DFT results

compound  symmetry  system  theory  remark  result  measured
GeSi₂N₄(010)  No. 11  7.4 Å film  PBE  -  CBM depth below vacuum 4.83 eV  -
ZrTi₃O₈  No. 65  neutral Ti-site vacancy (site 2 of 2), 24-atom cell  PBE  doubtful: the moment doesn't fit the electron count, so bands are partly filled on this k-mesh  total magnetic moment per cell 3.66 μ_B; maximum atom-resolved spin moment 0.948 μ_B  -
NaLiIn₂Te₄  No. 97  -  PBE  -  electron band mass 0.21 m₀  -
WSeTe  No. 164  sheet, 2 layers  PBE  -  CBM depth below vacuum 3.99 eV  -
W₂GeSi₃  No. 38  -  PBEsol  doubtful: it includes the strain energy of another functional's geometry  ΔEf -0.31 eV per atom  -
scandium aluminate  No. 74  -  optB86b-vdW  doubtful: it includes the strain energy of another functional's geometry  ΔEf -3.47 eV per atom  -
tolbachite (CuCl2)  C2/m  sheet, 1 layer  PBEsol+D3  -  CBM depth below vacuum 6.20 eV  -
body-centered cubic vanadium(110)  -  12.6 Å film  PBEsol  -  work function 4.86 eV  V (Im-3m): work function 4.3 eV (bulk)
MnZnF₄  No. 65  -  PBE  -  maximum atom-resolved spin moment 4.575 μ_B  -
Bi4SSe5  C2/m  sheet, 2 layers  HSE06@PBE  -  computed band gap 0.86 eV  -
WMoS₂Se₂  No. 156  neutral W on the Mo site, 24-atom cell  r2SCAN  -  computed largest Eg near the Fermi energy 0.835 eV; computed energy gap between occupied and unoccupied states 0.835 eV  WMoS2Se2 (alloy, P63/mmc): optical gap 1.74 eV (nanostructure, UV-Vis absorbance)
FeCoNi  No. 44  -  MACE-MPA-0 (machine-learned potential)  without LO-TO splitting  top zone-centre optical mode 222 1/cm  -
wurtzite zinc sulfide(101̄0)  -  13.3 Å film  WC  -  ionization potential 6.09 eV  ZnS (phase not stated): ionisation energy 7.5 eV
CeFeSi(100)  No. 129  6.0 Å film  PBEsol  -  surface energy γ 1.61 J/m2  -
L12 yttrium trialuminide  -  substitutional Zn impurity at the Al site, 1 in 24  PET-MAD-S 1.6 (machine-learned potential)  -  substitutional energy 0.13 eV  -
NbV₃O₁₀  No. 6  -  LAK  doubtful: it includes the strain energy of another functional's geometry  ΔEf -2.52 eV per atom  -
Ag₅O₆I  No. 167  substitutional Zn impurity at the Ag site (9-fold site), 1 in 10  PBEsol  -  lattice parameter a 5.655 Å; lattice parameter c 34.07 Å; average nearest-neighbor distance at the 9-coordinate dopant site 2.542 Å; volumetric strain based on volume per atom -1.505 %  -
Sr₂HfZrO₆  No. 127  -  PBEsol  doubtful  harmonic mean of the directional hole effective masses 2.622 m₀  -
Cd₂Zn₂S₃Te  No. 156  -  PET-MAD-S 1.6 (machine-learned potential)  -  incompressibility 57 GPa  -
Ge₂BiSb₃Te₈  No. 1  substitutional Mg impurity at the Sb site (next to 3 Sb and 3 Te), 1 in 6  PBEsol  -  lattice parameter a 4.190 Å; lattice parameter b 7.289 Å; lattice parameter c 13.58 Å; average nearest-neighbor distance at the 6-coordinate dopant site 3.001 Å; volumetric strain based on volume per atom -0.541 %  -
In₂Ga₃N₅  No. 8  neutral N-site vacancy (site 2 of 5), 30-atom cell, from the pure elements  PET-OMat-S (machine-learned potential)  -  formation energy 2.17 eV  -
CoNi₂  No. 12  -  PET-OMat-S (machine-learned potential)  -  incompressibility 189 GPa  -
Ge2SiC  Pmn21  (100) surface, 9.3 Å film  LDA  -  density of states N(E) averaged over approximately EF ± 0.2 eV 0.263 states/eV per atom  -
NbSTe  No. 160  -  PET-OMat-S (machine-learned potential)  doubtful: it includes the strain energy of another functional's geometry  ΔEf -0.71 eV per atom  -